{"formula": "Ba2Sb", "sg": "I4/mmm", "case": "+1.8% shear strain between [110] and [001]", "xc": "GGA-PBEsol", "density of electronic states g(E) within roughly 0.2 eV on either side of the Fermi level [states/eV per atom]": 0.611}
{"formula": "hexagonal TaWSe2Te2", "sg": "P-6m2", "xc": "LDA (VWN)", "density of electronic states g(E) within roughly 0.2 eV on either side of the Fermi level [states/eV per atom]": 0.830}
{"formula": "cubic RhFe", "sg": "Pm-3m", "case": "at the lattice parameters of CoFe", "xc": "SCAN", "density of electronic states g(E) within roughly 0.2 eV on either side of the Fermi level [states/eV per atom]": 0.698, "average electron speed at the Fermi level [10⁵ m/s]": 3.969, "spin polarisation in the vicinity of the Fermi level [%]": -79.72, "maximum spin magnetic moment on a single atom [μB]": 3.224, "lab value": "unstrained RhFe (Pm-3m): ordered moment 3.3 μB (for Fe, in the antiferromagnetic phase, by neutron diffraction)"}
{"formula": "trigonal Ta2WC3", "sg": "P-3m1", "xc": "GGA-PBEsol", "density of electronic states g(E) within roughly 0.2 eV on either side of the Fermi level [states/eV per atom]": 0.369}
{"formula": "rhombohedral PbSn", "sg": "R-3m", "case": "optimized from the CuPt prototype", "xc": "r²SCAN", "density of electronic states g(E) within roughly 0.2 eV on either side of the Fermi level [states/eV per atom]": 0.501}
{"formula": "orthorhombic ZrTiC2", "sg": "Pmmn", "xc": "optB88-vdW", "density of electronic states g(E) within roughly 0.2 eV on either side of the Fermi level [states/eV per atom]": 0.168}
{"formula": "rock-salt ZrC", "case": "+4.5% strain along the [001] axis, no transverse cell relaxation", "xc": "r²SCAN", "density of electronic states g(E) within roughly 0.2 eV on either side of the Fermi level [states/eV per atom]": 0.136}
{"formula": "hexagonal ZrTiN2", "sg": "P-6m2", "case": "+1.5% isotropic strain within the (0001) plane", "xc": "SCAN", "density of electronic states g(E) within roughly 0.2 eV on either side of the Fermi level [states/eV per atom]": 0.264, "E_strained − E_unstrained [meV per atom]": 9.961, "average of the two in-plane principal stresses (tension taken as positive) [GPa]": 8.914}
{"formula": "Zn2PI", "sg": "R-3m", "xc": "GGA-PBEsol", "density of electronic states g(E) within roughly 0.2 eV on either side of the Fermi level [states/eV per atom]": 0.247, "average electron speed at the Fermi level [10⁵ m/s]": 5.708}
{"formula": "Cu2SnMoSe6", "sg": "R3", "case": "on the lattice of Cu2SnMoS6", "xc": "GGA-PBE", "density of electronic states g(E) within roughly 0.2 eV on either side of the Fermi level [states/eV per atom]": 0.406}
{"formula": "V2SSe3", "sg": "P3m1", "case": "+2% biaxial strain in the (0001) plane", "xc": "optB86b-vdW", "density of electronic states g(E) within roughly 0.2 eV on either side of the Fermi level [states/eV per atom]": 0.437, "spin polarisation in the vicinity of the Fermi level [%]": -42.34, "maximum spin magnetic moment on a single atom [μB]": 0.863}
{"formula": "orthorhombic TaOS", "sg": "Cmmm", "xc": "revTPSS", "density of electronic states g(E) within roughly 0.2 eV on either side of the Fermi level [states/eV per atom]": 0.465}
{"formula": "Nb3V3Sn2", "sg": "R32", "case": "+1.6% biaxial strain in the (0001) plane, other dimensions held", "xc": "RPBE", "density of electronic states g(E) within roughly 0.2 eV on either side of the Fermi level [states/eV per atom]": 1.303}
{"formula": "Ac2ZnSn", "sg": "Fm-3m", "case": "+1% biaxial strain in the (001) plane, other dimensions held", "xc": "GGA-PBEsol", "density of electronic states g(E) within roughly 0.2 eV on either side of the Fermi level [states/eV per atom]": 0.900, "average electron speed at the Fermi level [10⁵ m/s]": 3.706, "E_strained − E_unstrained [meV per atom]": 2.065, "average of the two in-plane principal stresses (tension taken as positive) [GPa]": 0.996}
{"formula": "hexagonal Zr2AgC", "sg": "P63/mmc", "xc": "GGA-PBEsol", "density of electronic states g(E) within roughly 0.2 eV on either side of the Fermi level [states/eV per atom]": 0.814}
{"formula": "monoclinic W3GeSi5", "sg": "Cm", "case": "[001]–[010] shear strain: +3%", "xc": "GGA-PBEsol", "remark": "doubtful", "density of electronic states g(E) within roughly 0.2 eV on either side of the Fermi level [states/eV per atom]": 0.121}